Calculated properties

Ti2GeSi3 (C222), +1.8% shear strain between [010] and [001] by r2SCAN => calculated bandgap energy 0.00 eV
Cd7MgSe3Te5 (Cm), +1% uniaxial strain along [010], other dimensions held by PBE => ⟨dNN⟩ 2.756 angstrom, shortest Mg–neighbor distance in the first coordination shell 2.674 angstrom, distance from magnesium to the furthest atom in its first coordination sphere 2.865 angstrom
C3Si2 (R3m), +1.5% biaxial strain in the (0001) plane by GFN1-xTB (tight binding) => hole effective mass (harmonic mean over directions) 0.942 m_e
ordered Mg0.5Zn0.5O (P4/mmm), -1.6% uniaxial strain along [110] by PBE => cell volume per atom 9.9 Å3/atom
CNNbTa (Pm) by PBEsol => DOS within ~0.2 eV of EF 0.591 states/eV per atom
BaCaHf2O6 (Fm-3m) by SevenNet-0 (machine-learned potential) => K0 166 GPa
Al8CoNi7 (Pmmm), +0.5% biaxial strain in the (001) plane by MACE-MPA-0 (machine-learned potential) => cell volume per atom 12.0 Å3/atom
C2SiTi (P3m1) by PBE => calculated minimum direct energy gap 1.137 eV
Pb2MgSSe2 (Immm), +3% biaxial strain in the (010) plane by PBE0@PBE => calculated minimum direct energy gap 2.104 eV
rhodochrosite (CMnO3), -3% biaxial strain in the (0001) plane by PBE+U => highest spin moment of any atom 4.671 μ_B [observed: unstrained CMnO3 (calcite, R-3c): ordered moment = 5 μB (for Mn)]
anatase HfO2, +1.2% shear strain between [110] and [001] by HSE06@PBE => calculated bandgap energy 6.30 eV [observed: unstrained HfO2 (phase not stated): band gap = 5.6 eV]
Se3W (Pm-3m) by TPSS (remark: doubtful: it includes the strain energy of another functional's geometry) => ΔEf 0.26 eV per atom
CuAu-ordered Ga0.5Al0.5N (P-4m2) by r2SCAN => ΔEf -1.13 eV per atom
Al3As3Mn6Zr (P-6m2) by PET-OMat-S (machine-learned potential) => cell volume per atom 14.2 Å3/atom
rock salt ILi, -1% biaxial strain in the (001) plane by GW (G0W0 from PBE) => calculated minimum direct energy gap 6.164 eV [observed: unstrained ILi (rock salt, Fm-3m): band gap = 6.1 eV (mostly low-temperature values)]
C2Na2Pd (P-3m1), at 10 GPa by PBEsol => CBM effective mass 0.17 m_e
Si4TaTi2Zr (Pm) by PW91 => DOS within ~0.2 eV of EF 0.451 states/eV per atom
Bi2Sb2Se3STe2 (Cm) by PET-OMAD-S+D3(BJ) (machine-learned potential) => K0 46 GPa
Nb2O9Pb3Sn (P4/mmm) by r2SCAN => DOS within ~0.4 eV of EF 0.283 states/eV per atom
InGaO2 (P63/mmc) by r2SCAN+rVV10 (remark: doubtful: it includes the strain energy of another functional's geometry) => relative total energy (R3m phase taken as zero) -220.5 meV atom⁻¹
PdSi4Ti3 (Pm) by RPBE => cell volume per atom 15.3 Å3/atom
Al3Ga2In3N8 (Pm) by HSE06@PBE => calculated bandgap energy 2.27 eV
NbS4W, atomically thin sheet, +1.6% biaxial strain in its plane by r2SCAN => lowest optical phonon frequency at Γ (imaginary shown as negative) 132.3 cm^-1
KLaO6TiZr (P2/m) by PBE+U (remark: without LO-TO splitting) => highest Γ-point phonon frequency 766 cm^-1
AlAsBSb (R3m) by PBE => K0 75 GPa
BaSrZr2O6 (P4/mmm), -4.5% biaxial strain in the (001) plane by rigid-ion Morse (force field) => energy relative to the unstrained structure 97.23 meV atom⁻¹, mean in-plane stress σ∥ (positive = tensile) -26.80 GPa
HfO8Ti2Zr (P2) by r2SCAN0 => calculated minimum direct energy gap 5.442 eV
O3PbV (Pm-3m), on the lattice of PbSbO3 by LDA => DOS within ~0.2 eV of EF 0.495 states/eV per atom, spin polarisation in the vicinity of the Fermi level 85.60 %, highest spin moment of any atom 0.909 μ_B
ordered Sn0.25Ge0.75 (P-3m1), +3% biaxial strain in the (0001) plane by PBEsol => unit-cell parameter a 4.288 angstrom, lattice constant c 13.54 angstrom, density ρ 5.183 g/cm³, ⟨dNN⟩ 2.521 angstrom, shortest Ge–neighbor distance in the first coordination shell 2.464 angstrom, distance from germanium to the furthest atom in its first coordination sphere 2.637 angstrom
cubic LaCoO3 (Pm-3m) by PBE => unit-cell parameter a 3.835 angstrom, density ρ 7.239 g/cm³, ⟨dNN⟩ 2.076 angstrom [observed: a = 3.82 Å (diffraction); LaCoO3 (R-3c): density = 7280 kg/m³ (298 K, from lattice constants)]
β-CuPd by revPBE => cell volume per atom 14.1 Å3/atom [observed: volume = 13.34 Å³/atom (diffraction)]
CdO6Sn2Zn (R3) by PBE => cell volume per atom 12.7 Å3/atom